| Formula | Symmetry | System | Theory | Remark | Result | measured |
|---|---|---|---|---|---|---|
| hcp lithium metal | P6<sub>3</sub>/mmc, hexagonal | uniaxially strained by +3% along [0001], zero transverse strain | revPBE+D3(BJ) | - | ab-plane ρ × λ 8.403 10⁻¹⁶ Ω m²; ρ<sub>0λ</sub> along c 9.996 10⁻¹⁶ Ω m² | - |
| wulfenite (lead molybdate) | - | - | PBEsol | - | Hill-averaged shear modulus G<sub>H</sub> 26.55 GPa; modulus of elasticity (Hill average) 71.20 GPa; elastic stiffness constant C<sub>11</sub> 114.0 GPa; elastic stiffness constant C<sub>12</sub> 69.99 GPa; elastic stiffness constant C<sub>13</sub> 53.90 GPa; elastic stiffness constant C<sub>33</sub> 96.05 GPa | shear modulus = 25 GPa (wulfenite, single crystal, 298 K, isotropic average), Young's modulus = 66 GPa, C11 = 108 GPa (single crystal, 293 K), C12 = 68 GPa (wulfenite, 298 K), C13 = 53 GPa (wulfenite, 298 K), C33 = 92 GPa (ultrasound velocities) |
| cubic potassium antimonide | - | - | r2SCAN | - | mean atomic volume 37.8 Å3/atom | volume = 38.29 Å³/atom (diffraction) |
| CaZn<sub>2</sub>P<sub>2</sub> | P-3m1, trigonal | -2% [0001] uniaxial strain | LDA (VWN) | - | CBM effective mass 0.32 mₑ | - |
| cubic perovskite cesium cadmium fluoride | - | -1% biaxial strain parallel to (001) | rSCAN | - | CBM effective mass 0.42 mₑ | - |
| delafossite AgInO2 | R-3m | +1.2% biaxial strain in the (0001) plane | PET-MAD-S 1.6 (machine-learned potential) | - | average lattice thermal conductivity at room temperature 13.28 W/(m K); κ<sub>L</sub> perpendicular to c at room temperature 12.16 W/(m K); c-axis lattice thermal conductivity at room temperature 15.53 W/(m K); average κ<sub>L</sub> at room temperature (isotopically pure) 13.33 W/(m K) | - |
| body-centered cubic tantalum | - | -0.75% biaxial strain parallel to (001) | r2SCAN | - | ρ(300 K) 14.1 uOhm cm | unstrained Ta (Im-3m): resistivity = 12.3 μΩ cm (298 K, electrical conductivity) |
| RbLiI<sub>2</sub> | P4/mmm, tetragonal | - | r2SCAN | doubtful: it includes the strain energy of another functional's geometry | ΔE<sub>mix</sub> vs. Fm-3m RbI and Fm-3m LiI 150.5 meV per atom | - |
| AuAg2Sb | P3m1 | - | SCAN | doubtful: it includes the strain energy of another functional's geometry | formation energy 0.15 eV/atom | - |
| chalcopyrite lithium indium telluride | I-42d, tetragonal | - | PBEsol | - | Hill-averaged shear modulus G<sub>H</sub> 10.33 GPa; modulus of elasticity (Hill average) 27.37 GPa; elastic stiffness constant C<sub>11</sub> 33.36 GPa; elastic stiffness constant C<sub>12</sub> 19.94 GPa; elastic stiffness constant C<sub>13</sub> 22.85 GPa; elastic stiffness constant C<sub>33</sub> 38.34 GPa | - |
| NbTa<sub>2</sub>CN<sub>2</sub> | P-6m2, hexagonal | - | PBEsol | - | D<sub>calc</sub> 12.64 g/cc; mean distance to the closest neighbouring atom 2.216 Å; lattice parameter along the a axis 2.961 Å; unit cell dimension c 8.559 Å; average distance from the Ta site to its 6 nearest neighbors 2.233 Å | - |
| zinc blende lithium iodide | - | - | HSE06 | - | calculated lowest direct band-gap energy E<sub>dir</sub> 5.158 eV | LiI (Fm-3m): band gap = 6.0 eV |
| LiBaAs | P-6m2, hexagonal | under 1.5 GPa pressure | LDA (VWN) | - | CBM effective mass 0.12 mₑ | - |
| InAl<sub>2</sub>N<sub>3</sub> | I-4m2, tetragonal | -3% biaxial strain parallel to (001) | optB88-vdW | - | calculated E<sub>g</sub> 1.73 eV | - |
| CuAu-ordered InGaP<sub>2</sub> | P-4m2, tetragonal | +2% biaxial strain parallel to (001) | PBEsol | - | bulk modulus B 68 GPa | - |
| GaBNP | P3m1 | +2.4% biaxial strain in the (0001) plane | MACE-MPA-0+D3(BJ) (machine-learned potential) | - | mean atomic volume 12.2 Å3/atom | - |
| L12 Pd<sub>3</sub>Au | - | - | PET-OMAD-S (machine-learned potential) | - | formation energy -0.05 eV/atom | - |
| Zr2Ni | I4/mcm | - | MACE-MPA-0 (machine-learned potential) | - | mean atomic volume 18.7 Å3/atom | volume = 18.32 Å³/atom (diffraction) |
| RuO2 | P42/mnm | +1% uniaxial strain along [110] | PET-OMat-S (machine-learned potential) | - | mean atomic volume 10.7 Å3/atom | unstrained RuO2 (P42/mnm): volume = 10.46 Å³/atom (diffraction) |
| hexagonal titanium diboride | - | - | r2SCAN | - | average DOS within approximately ±0.2 eV of the Fermi level 0.129 states/eV per atom; directionally averaged bare plasma frequency 3.700 eV; basal-plane Drude plasma energy ħω_p 3.790 eV; bare c-axis plasma frequency ω<sub>p</sub>,c 3.514 eV; ρ<sub>0λ</sub> averaged over transport directions 22.92 10⁻¹⁶ Ω m²; ab-plane ρ × λ 21.09 10⁻¹⁶ Ω m² | - |
| Mo<sub>2</sub>AsP | P-6m2, hexagonal | - | PBEsol | - | calculated E<sub>g</sub> 0.00 eV | - |
| cubic cesium cadmium chloride | - | under 1 GPa pressure | PET-OMat-S (machine-learned potential) | - | mean atomic volume 29.4 Å3/atom | CsCdCl3 (Pm-3m) at ambient pressure: volume = 28.12 Å³/atom (diffraction) |
| KYS<sub>2</sub> | R-3m, rhombohedral | - | PBEsol | - | Hill-averaged shear modulus G<sub>H</sub> 30.06 GPa; modulus of elasticity (Hill average) 74.35 GPa; elastic stiffness constant C<sub>11</sub> 96.54 GPa; elastic stiffness constant C<sub>12</sub> 25.90 GPa; elastic stiffness constant C<sub>13</sub> 25.87 GPa | - |
| elpasolite cesium sodium yttrium fluoride | - | - | TASK | - | CBM effective mass 3.69 mₑ | - |